Crystal; Space group; System; measured; Method; Mean atomic volume [Å³ per atom]
orthorhombic NbAu2Ga; Cmmm, #65; -; -; HSE03; 17.1
rhombohedral Ga2AlB2N5; R3m, #160; -; -; PET-OMat-S (machine-learned potential); 9.2
rhombohedral KLi2As; R3m, #160; -; -; HSE06; 25.4
tetragonal ordered Ca5Mg0.5Cd0.5; I4/mmm, #139; -; -; HSE06; 39.3
orthorhombic RuCuAl2; Cmmm, #65; -; -; PBEsol; 13.0
Y3ScPt4; P4/mmm; -; -; vdW-DF-cx; 19.7
orthorhombic CaMgPb; Pnma, #62; -; -; LDA; 26.0
monoclinic Sn2S3; C2/m, #12; -; Sn2S3 (Pnma): volume 23.28 Å³/atom (diffraction); r2SCAN+rVV10; 24.0
orthorhombic CuGaSeTe; I212121, #24; -; -; SevenNet-l3i5 (machine-learned potential); 25.3
ZnCd3Se4; Amm2; -; -; Stillinger-Weber (force field); 28.9
trigonal W2MoGeC4; P3m1, #156; (11-20) biaxial strain, ε = -0.5%; -; HSE06; 12.4
tetragonal NiPt5Fe2; I4/mmm, #139; (001) biaxial strain, ε = -2.4%; -; PBEsol; 13.5
trigonal LaZrNi2Ge2; P-3m1, #164; -; -; HSE06; 18.3
tetragonal TaAu5; P4/mmm, #123; -; -; HSEsol+SOC; 16.8
monoclinic Sn2ZnN; C2/m, #12; -; -; PET-MAD-S 1.6 (machine-learned potential); 18.0
ScInS2; R3m; -; -; PET-OMat-S (machine-learned potential); 22.9
Al4GaPAs4; R3m; -; -; r2SCAN; 22.4
tetragonal AgGa3As2Se2; P-4m2, #115; (110) biaxial strain, ε = -1.2%; -; HSE06; 23.8
Zn3CdTe4; Amm2; -; -; PBEsol; 31.0
tetragonal Mg2IrSi2; P4/mbm, #127; -; -; mBEEF; 15.8
rhombohedral NaTaO3; R-3, #148; -; NaTaO3 (Pnma): volume 12.54 Å³/atom (diffraction); r2SCAN+D3(BJ); 12.6
trigonal Li3YAs2; P-3m1, #164; -; -; PBEsol; 17.0
RbBeAs; P-6m2; -; -; PBEsol; 23.8
Sn6SiO8; F-43m; -; Sn6SiO8 (P63mc): volume 18.77 Å³/atom (diffraction); MACE-MPA-0 (machine-learned potential); 19.0